Simulation summary

## tetragonal Ti₂CuCd [P4mm, #99]
PBEsol results
atomic volume: 16.0 Å³ per atom

## MnP-type IrSi
r2SCAN results
atomic volume: 14.1 Å³ per atom
experiment: volume = 13.99 Å³/atom (diffraction)

## Na2ThAs2 [P63/mmc]
r2SCAN results
atomic volume: 26.4 Å³ per atom

## cubic Sr₃AsN [Pm3̄m, #221]
r²SCAN+rVV10 results
atomic volume: 26.0 Å³ per atom

## Cs2HfO3 [Cmcm]
HSE06 results
atomic volume: 21.7 Å³ per atom

## orthorhombic W₄TcP₅ [Amm2, #38]
PBEsol results
atomic volume: 14.1 Å³ per atom

## hexagonal Ti₂WAl₂C₄ [P6̄m2, #187]
r2SCAN results
atomic volume: 11.0 Å³ per atom

## V3GeN [Cmcm]
r2SCAN results
atomic volume: 11.7 Å³ per atom

## orthorhombic Sc₂Mo₃O₁₂
r2SCAN results
atomic volume: 18.1 Å³ per atom

## tetragonal ThHfTe₂F₄ [P4mm, #99]
r²SCAN+D4 results
atomic volume: 20.3 Å³ per atom

## hexagonal TlCaP₃O₉ [P6̄c2, #188]
r2SCAN results
atomic volume: 15.5 Å³ per atom

## tetragonal Sc₂Co₃Si₅ [P4/mnc, #128]
r2SCAN results
atomic volume: 13.3 Å³ per atom

## cubic LuAu₂In [Fm3̄m, #225]
r2SCAN results
atomic volume: 20.2 Å³ per atom
experiment: volume = 19.84 Å³/atom (diffraction)

## tetragonal SnO [I4₁/a, #88]
r2SCAN results
atomic volume: 20.4 Å³ per atom
experiment: SnO (P4/nmm): volume = 18.13 Å³/atom (296 K, diffraction)

## monoclinic NpAsSe [P2₁/m, #11]
r2SCAN results
atomic volume: 23.7 Å³ per atom

## monoclinic MgZn₅N₄ [C2, #5]
r2SCAN results
atomic volume: 11.3 Å³ per atom

## orthorhombic BaCaSiS₄ [Pnma, #62]
PBEsol results
atomic volume: 25.8 Å³ per atom

## trigonal Ag₂SnCl₆ [P3̄1m, #162]
PBEsol results
atomic volume: 23.3 Å³ per atom

## Ca2SiO4 [Pna21]
r2SCAN results
atomic volume: 12.3 Å³ per atom
experiment: Ca2SiO4 (P21/c): volume = 12.36 Å³/atom (diffraction)

## KCl3 [Pbca]
r²SCAN+rVV10 results
atomic volume: 27.8 Å³ per atom

## tetragonal Sr₂ZnBeO₄ [I4̄, #82]
r2SCAN results
atomic volume: 12.7 Å³ per atom

## TiTa4C5 [I4/m]
r2SCAN results
atomic volume: 10.9 Å³ per atom

## trigonal Lu₂Pt [P3̄m1, #164]
r2SCAN results
atomic volume: 27.6 Å³ per atom

## orthorhombic YInF₆ [Amm2, #38]
r²SCAN+rVV10 results
atomic volume: 11.2 Å³ per atom

## orthorhombic MgCd [Pmma, #51]
r2SCAN results
atomic volume: 20.9 Å³ per atom
experiment: volume = 21.31 Å³/atom (diffraction)

## cubic Co₃Si [Pm3̄m, #221]
PBE results
atomic volume: 10.5 Å³ per atom

## orthorhombic Cs₄NaGdO₄ [I222, #23]
r2SCAN results
atomic volume: 24.8 Å³ per atom

## CaNi2Ga [Fm-3m]
r2SCAN results
atomic volume: 15.0 Å³ per atom

## tetragonal AlSbO₄ [I4₁md, #109]
r2SCAN results
atomic volume: 10.2 Å³ per atom

## 12R-PbI2 [R-3m]
HSE06+D3 results
atomic volume: 40.4 Å³ per atom
experiment: volume = 41.84 Å³/atom (diffraction)

## rhombohedral La₂LuScO₆ [R3, #146]
r2SCAN results
atomic volume: 14.2 Å³ per atom

## rhombohedral Tl₂ZnSiO₄ [R3, #146]
r2SCAN results
atomic volume: 15.0 Å³ per atom